DFT-r2SCAN run on Ca3Zn2Ga (space group P4/mmm), +1% biaxial strain parallel to (100) finished: mean atomic volume = 25 Å3/atom
r2SCAN+D4 run on SrCu2SiS3Se (space group P1), +0.8% biaxial strain parallel to (001) finished: direction-averaged optical dielectric constant = 5.960, directionally averaged long-wavelength refractive index = 2.441
DFT-PBEsol run on YMoN3 (space group Ama2) finished: mean atomic volume = 14 Å3/atom
SevenNet-0 (machine-learned potential) run on RuRhAu2 (space group I-4m2) finished: mean atomic volume = 16 Å3/atom
PBEsol+U run on NaZnCdGaO4 (space group I-4) finished: bulk modulus B_0 = 97 GPa
DFT-PBEsol run on KLaS2 (space group R-3m), -3% uniaxial strain along [1-100] finished: mean atomic volume = 28 Å3/atom; vs observed: unstrained KLaS2 (R-3m): volume 28.79 Å³/atom (300 K, diffraction)
DFT-r2SCAN run on CeCoGe3 (space group Fmm2) finished: DOS near E_F (about ±0.4 eV) = 1.794 states/eV per atom
optB86b-vdW run on Ta2NbC2Si (space group I4mm) finished: computed energy gap = 0.0 eV
PET-MAD-S 1.6 (machine-learned potential) run on Ca4SbTe2Cl (space group I4/mmm) finished: modulus of rigidity (Hill average) = 24.95 GPa, E_Hill = 60.37 GPa, elastic constant C11 = 89.05 GPa, elastic constant C12 = 13.66 GPa, elastic constant C13 = 13.63 GPa, elastic constant C33 = 58.00 GPa
PET-OMAD-S (machine-learned potential) run on ordered Ga0.75Al0.25P0.25Sb0.75 (space group Pmm2) finished: modulus of rigidity (Hill average) = 28.87 GPa, E_Hill = 73.69 GPa, Poisson's ratio ν_H in the Hill approximation = 0.276, empirically predicted hardness H_V = 4.360 GPa, longitudinal wave velocity of the polycrystalline aggregate = 4.323 km/s, transverse sound velocity v_t of the polycrystalline aggregate = 2.404 km/s
DFT-r2SCAN run on HfZr2PtS8 (space group C2/m) finished: reciprocal of the direction-averaged inverse hole effective mass = 0.690 m_0, modulus of rigidity (Hill average) = 27.04 GPa, E_Hill = 67.51 GPa, Poisson's ratio ν_H in the Hill approximation = 0.248, longitudinal wave velocity of the polycrystalline aggregate = 4.015 km/s
DFT-HSE06 run on AgTlTe2 (space group C2/m) finished: computed energy gap = 0.0 eV; vs observed: AgTlTe2 (phase not stated): band gap 0.6 eV
SevenNet-l3i5 (machine-learned potential) run on Mg2Hg4Se5S (space group Cm), +1.5% biaxial strain parallel to (100) finished: frequency of the lowest Γ-point optical mode (negative values denote imaginary frequencies) = 25.06 1/cm
DFT (LDA) run on CuInSe2 (space group Pm), at 0.5 GPa finished: frequency of the lowest Γ-point optical mode (negative values denote imaginary frequencies) = 35.63 1/cm
SevenNet-0 (machine-learned potential) run on ZnCd2Al3Bi3Te3 (space group Cm) (remark: without LO-TO splitting) finished: top zone-centre optical mode = 256 1/cm
RPA@r2SCAN run on Ta2WCO2 (space group Amm2) finished: formation energy from the elements = -1.0 eV atom⁻¹
DFT (LDA) run on RbZnI3 (space group Cmc21) (remark: doubtful: it relaxed to a cell whose proportions differ from the given one's by over 8%) finished: mean atomic volume = 39 Å3/atom
MS1 run on ordered In0.25Ga0.25Al0.5N (space group Pmm2) finished: computed smallest direct gap = 1.988 eV
DFT-HSE06 run on cubic BaMoO3, -1% axial strain in the [111] direction finished: mean atomic volume = 13 Å3/atom
DFT-PBEsol run on La3Ge (space group Pm-3m) (remark: doubtful) finished: electron-phonon resistivity at 300 K = 83 micro-ohm cm
DFT-PBEsol run on Sc2YAlN4 (space group P3m1), cell parameters taken from Sc2InAlN4 finished: frequency of the lowest Γ-point optical mode (negative values denote imaginary frequencies) = 88.16 1/cm, direction-averaged optical dielectric constant = 6.486, directionally averaged long-wavelength refractive index = 2.547, Δn (n_e − n_o) = -0.035
v2-sregTM run on Cs4BeAs2 (space group R-3m) finished: conduction-band effective mass = 0.34 m_0
PBEsol+SOC run on MnNi2SnN (space group P4/mmm) finished: magnetic moment per atom = 0.4 Bohr magnetons per atom
DFT-PBEsol run on Mg3PBrI2 (space group Pm) finished: θ_D from elastic constants = 163.0 K
DFT-r2SCAN run on Sc5InN6 (space group P2/m) finished: formation energy from the elements = -1.8 eV atom⁻¹
M06-SX run on GaAl2P2As (space group P3m1), +0.75% biaxial strain in the (0001) plane finished: computed energy gap = 2.2 eV
r2SCAN+D3(BJ) run on ordered Sn0.25Ge0.75S2 (space group C2/m) finished: formation energy from the elements = -0.4 eV atom⁻¹
DFT-HSE06 run on Ti2N2Se (space group P-3m1) finished: DOS near E_F (about ±0.2 eV) = 0.059 states/eV per atom
HSE06+D3(BJ) run on ordered Ga0.625Al0.375Te0.125Se0.875 (space group P3m1), -2.25% biaxial strain parallel to (0001) finished: computed smallest direct gap = 1.532 eV, total energy per atom referenced to zero strain = 9.987 meV atom⁻¹, average in-plane normal stress (+ tensile, − compressive) = -3.037 GPa
DFT-PBEsol run on MoRhAl (space group I4mm) finished: intraband plasma frequency ω_p (E ∥ c) = 2.655 eV, mean ρ_0 × λ over crystal directions = 15.30 10⁻¹⁶ Ω m², basal-plane ρλ = 12.43 10⁻¹⁶ Ω m², c-axis resistivity–mean free path product = 28.44 10⁻¹⁶ Ω m², Poisson's ratio ν_H in the Hill approximation = 0.276, longitudinal wave velocity of the polycrystalline aggregate = 6.587 km/s
DFT-PBEsol run on RbHgBiBr6 (space group P312) finished: bulk modulus B_0 = 11 GPa
MACE-MPA-0 (machine-learned potential) run on Co2PdAl3 (space group P4/mmm) finished: elastic constant C44 = 104.1 GPa, Poisson's ratio ν_H in the Hill approximation = 0.306, longitudinal wave velocity of the polycrystalline aggregate = 6.489 km/s, transverse sound velocity v_t of the polycrystalline aggregate = 3.431 km/s, θ_D from elastic constants = 492.2 K